Computed values

compound	space group	system	theory	remark	result	expt.
epsilon-Bi2O3	Pccn	-	DD-r²SCANH	-	calculated minimum direct band gap 3.879 eV	Bi2O3 (β, tetragonal, P-421c): band gap 2.58 eV
Sr2PtO4	Cmmm, No. 65	-	DD-r²SCANH	-	calculated minimum direct band gap 3.753 eV	-
CaZn2Se3	P3m1, No. 156	-	DFT (r2SCAN)	-	conduction-band effective mass 0.16 m0	-
AlBN2	R3m, No. 160	uniaxially strained by +0.75% along [0001]	PET-OMat-S (machine-learned potential)	-	strain energy per atom 0.919 meV/atom; uniaxial tensile stress (negative in compression) 4.826 GPa	-
LaRu2GeP	I4mm, No. 107	using the SrRu2GeP cell parameters	HISS+SOC	-	near-Fermi-level density of states (DOS, window half-width ≈ 0.2 eV) 0.328 states/eV per atom	-
FeCoB2	Imm2, No. 44	-	OFR2	-	enthalpy of formation -0.19 eV per atom	-
ScHfZnIn	P4mm, No. 99	-	DFT (PBEsol)	-	mean atomic volume 19.3 Å³ per atom	-
Heusler Co2MnGa	-	-	PET-OMat-S (machine-learned potential)	-	frequency of the lowest Γ-point optical mode (negative values denote imaginary frequencies) 225.3 1/cm	-
V3Cr	P4/mmm, No. 123	-	DFT (r2SCAN)	-	calculated band-gap energy 0.00 eV	-
MoAs2	P-6m2	-	hybrid DFT (HSE06)	-	mean atomic volume 18.5 Å³ per atom	MoAs2 (C2): volume 16.77 Å³/atom (diffraction)
HfSnO4	P21/c, No. 14	-	mBJ	-	calculated band-gap energy 4.25 eV	-
CaY2Pt2Au	I4mm, No. 107	-	hybrid DFT (HSE06)	-	calculated band-gap energy 0.00 eV	-
ordered Sn0.5Si0.5P	I-42d, No. 122	-	DFT (PBEsol)	doubtful: the cell is unstable against strain in DFT	C11 112.0 GPa; C12 71.97 GPa; C13 40.22 GPa; C33 49.51 GPa; C44 23.80 GPa	-
solid hydrogen peroxide (HO)	P41212, No. 92	+2.4% equibiaxial strain in (110)	DD-r²SCANH	-	calculated band-gap energy 10.57 eV	-
NbSnS2Se2	P-6m2, No. 187	-	PBEsol+DMFT	-	largest paramagnetic-state d-shell local moment at long times 0.283 μB; largest instantaneous d-shell magnetic moment 1.700 μB; quasiparticle mass enhancement 1.161	-
cubic antiperovskite Ca3GeO	Pm-3m, No. 221	-	SevenNet-0 (machine-learned potential)	-	mean atomic volume 21.3 Å³ per atom	volume 21.14 Å³/atom (diffraction)
CdSb2	I4122, No. 98	-	optB88-vdW	-	mean atomic volume 32.5 Å³ per atom	-
CsInS2	R-3m, No. 166	-	r²SCAN+rVV10	-	calculated band-gap energy 2.50 eV	-
BaNiBiO6	P312	-	hybrid DFT (HSE06)	doubtful: the run may have ended in a false, metastable or unconverged electronic or spin state	near-Fermi-level density of states (DOS, window half-width ≈ 0.2 eV) 0.341 states/eV per atom	-
fluorite-type PtAl2	Fm-3m	-	rVV10+SOC	-	frequency of the lowest Γ-point optical mode (negative values denote imaginary frequencies) 225.8 1/cm	-
MoGeO2	C2/m, No. 12	-1% equibiaxial strain in (010)	TPSS	-	⟨v_F⟩ 6.253 10⁵ m/s	-
K2MgTe2	Ibam, No. 72	using the K2CdTe2 cell parameters	DFT (PBEsol)	-	calculated minimum direct band gap 2.460 eV	-
ordered In0.75Ga0.25As0.5P0.5	Pmm2, No. 25	-	PET-OMAD-S+D3(BJ) (machine-learned potential)	-	maximum zone-centre phonon frequency ω_max of the modelled cell 340.4 1/cm; ΔH_mix relative to In3GaP4 (Pmm2) and In3GaAs4 (Pmm2) 2.418 meV/atom	-
TaNbC	Cm, No. 8	-	hybrid DFT (HSE06)	-	enthalpy of formation -0.69 eV per atom	-